First-principles data

Crystal, Space group, Case, Method, Remark, Result, measured
ordered GaAs₀.₈Sb₀.₂, I-4m2, -, AM05, -, formation energy from the elements -0.27 eV/atom, -
Ta3NbRu4, Imm2, -, SCAN, -, density of states within about 0.4 eV of the Fermi energy 0.774 states/eV per atom, -
ordered Si₀.₅Ge₀.₁₂₅Sn₀.₃₇₅, R3m, under biaxial strain of -1% in the (0001) plane, r²SCAN+SOC, -, computed electronic band gap 0.00 eV, -
Zn₂SeSF₂, P1, -, PET-MAD-S 1.6+D3(BJ) (machine-learned potential), -, ZnSeF–ZnSF mixing energy (C2 endmembers as reference) 0.924 meV atom⁻¹, -
Na₂V₂Br₅Cl, Amm2, -, PET-OMat-S (machine-learned potential), not the ground state, atomic volume 30.8 Å³/atom, -
La2PdZnAs2O2, P-4m2, +1.6% biaxial strain in the (110) plane, r²SCAN, without LO-TO splitting, highest Γ-point phonon frequency 433 1/cm, -
Ru₂ZnP, P4/mmm, -, PET-MAD-S 1.6 (machine-learned potential), without LO-TO splitting, highest Γ-point phonon frequency 357 1/cm, -
Sr2Ca3Bi2O2, P-4m2, -, HSE, -, formation energy from the elements -1.83 eV/atom, -
CoFeO₃, R3c, -, SevenNet-0 (machine-learned potential), -, elastic modulus C44 46.89 GPa; polycrystalline Poisson's ratio ν (Hill average) 0.300; longitudinal wave speed c_L in a polycrystal 5.552 km s⁻¹; S-wave velocity of the polycrystalline material 2.969 km s⁻¹; Debye temperature from elastic wave velocities 458.3 K, -
Sr₂RuInO₆, Fm-3m, -, r²SCAN, not the ground state; without LO-TO splitting, highest Γ-point phonon frequency 829 1/cm, -
Pd3S, Cmcm, -, PBEsol+DMFT, -, maximum PM-phase persistent d-shell moment 0.018 μ_B; max. instantaneous d moment 0.751 μ_B; quasiparticle mass enhancement 1/Z 1.083, -
GeO2, I41/amd, -, MACE-MPA-0 (machine-learned potential), -, lowest optical-branch frequency at the BZ center (negative for an imaginary mode) 185.6 1/cm, -
TiMo₂CN₂, Cm, -, HSEsol, -, atomic volume 9.6 Å³/atom, -
In3Al2As5, R3m, "+4.5% uniaxial strain along [0001], other dimensions held", GW (G0W0 from r²SCAN), -, computed smallest valence-to-conduction band gap at the same k-point 0.593 eV, -
delafossite CuInO2, R-3m, -, DFT-LDA, -, atomic volume 13.4 Å³/atom, volume 13.60 Å³/atom (diffraction)
BaCa₃Be₂N₄, Amm2, -, r²SCAN, -, formation energy from the elements -0.97 eV/atom, -
LaAgIn3, I4mm, -, MACE-MPA-0 (machine-learned potential), -, lowest optical-branch frequency at the BZ center (negative for an imaginary mode) 41.66 1/cm, -
LiNbO3-type ZnTiO₃, R3c, -3% [0001] uniaxial strain, rigid-ion Morse (force field), -, atomic volume 10.0 Å³/atom, -
MoTaV₂Ge₂, P4mm, -, SG4, -, formation energy from the elements -0.34 eV/atom, -
TiMoSi3C5, P3m1, "+2% biaxial strain in the (0001) plane, other dimensions held", HSE, -, density of states within about 0.2 eV of the Fermi energy 0.209 states/eV per atom, -
SrCO₃, R3m, +2% [1-100] uniaxial strain, HSE, -, computed electronic band gap 6.27 eV, -
Sc3As2S, Immm, "-3% biaxial strain in the (100) plane, other dimensions held", vdW-DF-cx, "doubtful: the average over energy may be far from the value at the Fermi level itself, and can even change the other way", density of states within about 0.2 eV of the Fermi energy 0.290 states/eV per atom, -
LaMnCo2, R-3m, -, HSE, doubtful: it relaxed to a cell whose proportions differ from the given one's by over 8%; without LO-TO splitting, highest Γ-point phonon frequency 210 1/cm, -
Rb₄HICl₂, Cmmm, -, GGA-PBEsol, -, formation energy from the elements -1.43 eV/atom, -